Experiment gives Ge3N4 (Fd-3m) a density of 6.57 g/cm³ (γ, spinel) and a = 8.213 Å (γ, spinel). According to DFT (r2SCAN), cubic spinel Ge₃N₄ has a calculated density of 6.542 g/cc, an average nearest-neighbour interatomic distance of 1.923 Å, an a-axis lattice constant of 8.224 Å and a shortest interatomic distance involving Ge of 1.896 Å.
At the optB86b-vdW level, a freestanding sheet of PdTaNbS₆ (biaxial strain ε_∥ = +4%) shows a work function φ of 5.79 eV.
According to PBE+U, ScBi₂FeO₆ in R3 has a maximum atom-resolved spin moment of 4.234 μB.
Measurements on ScNbO4 (P2/c) find an optical gap of 4.8 eV (from a fit with excitons, not a Tauc plot, at room temperature, by diffuse reflectance, on a powder). At the GW (G₀W₀@PBE) level, monoclinic wolframite ScNbO₄ shows a calculated lowest direct bandgap of 5.222 eV.
According to SevenNet-0 (machine-learned potential), Fe₂MnPt₃Ni₂ in Cmmm has an atomic volume of 12.9 Å³ per atom.
At the SevenNet-0 (machine-learned potential) level, L10 TiGa in P4/mmm (+0.8% isotropic strain within the (001) plane) (remark: without LO-TO splitting) shows a highest optical phonon frequency at Γ of 202 cm-1.
Measurements on Sn (I41/amd) find a volume of 27.06 Å³/atom (298 K, diffraction). According to DFT (r2SCAN), Sn in R3̄ has an atomic volume of 31.5 Å³ per atom.
According to DFT-PBEsol, Mg3ZnO4 in R-3m (at 6 GPa) has a (V − V_0)/V_0 of -3.293 %.
At the DFT (LDA) level, Al₃Nb₃N₈ in P6̄ (remark: doubtful) shows a mean bond length between the Nb site and its 4 nearest neighbours of 1.912 Å.
At the PBE+U level, Ba₃PdMnO₆ in R3̄c shows an E_f of -2.37 eV per atom.
According to MACE-MPA-0 (machine-learned potential), HfZr2Cr in Pmmm (-1% biaxial strain in the (010) plane) has an atomic volume of 20.5 Å³ per atom.
At the MACE-MPA-0 (machine-learned potential) level, ordered ZnS₀.₅Te₀.₅ in R3m shows a Hill shear modulus of 21.08 GPa, a Hill-averaged Young's modulus of 55.26 GPa, a C11 of 82.02 GPa, a C12 of 33.09 GPa, a C13 of 26.77 GPa and a C33 of 101.9 GPa.
Experiment gives Ta (Im-3m) a bulk modulus of 200 GPa (298 K, isothermal). At the DFT-PBEsol level, Ta in Im-3m shows a K_0 of 211 GPa.
According to PET-OMAD-S+D3(BJ) (machine-learned potential), ZnCdSSe in Pm (-2% uniaxial strain along [010]) has an atomic volume of 22.6 Å³ per atom.
At the r2SCAN+rVV10 level, SiGe in P63/mmc (remark: doubtful: it includes the strain energy of another functional's geometry) shows an E_f of 0.45 eV per atom.
At the DFT-PBE level, HfFeSi₂ in Immm shows a maximum atom-resolved spin moment of 0.000 μB.
At the DFT-PBEsol level, PbSi5C6 in P3m1 (-0.8% biaxial strain in the (10-10) plane) shows an E_strain of 2.399 meV atom⁻¹ and an average in-plane stress (σ_xx + σ_yy)/2 (tensile > 0) of -3.947 GPa.
According to PET-OMat-S (machine-learned potential), Au₅Sb in R32 (-0.8% isotropic strain within the (0001) plane) has an atomic volume of 19.1 Å³ per atom.
At the SevenNet-l3i5 (machine-learned potential) level, TiCrN2 in Pmm2 (remark: without LO-TO splitting) shows a highest optical phonon frequency at Γ of 669 cm-1.
According to rev-vdW-DF2, a freestanding sheet of SnGeSeTe (-0.8% uniaxial strain along the shortest lattice vector) (remark: doubtful) has an IP of 4.08 eV.
At the SevenNet-0+D3(BJ) (machine-learned potential) level, Cu2GaScO4 in P-3m1 shows a K_0 of 138 GPa.
According to DFT (LDA), ordered PbS₀.₂₅Se₀.₇₅ in Pmm2 has a reciprocal of the direction-averaged inverse hole effective mass of 0.173 m₀.
According to DFT (LDA), CoCdSb₂S₂ in Pm (-1% isotropic strain within the (001) plane) has a maximum distance from Cd to its first-shell neighbors of 2.885 Å and a relative change in the (001) interplanar spacing of 0.818 %.
At the Stillinger-Weber (force field) level, Zn₅HgTe₆ in P3m1 (remark: without LO-TO splitting) shows a highest optical phonon frequency at Γ of 276 cm-1.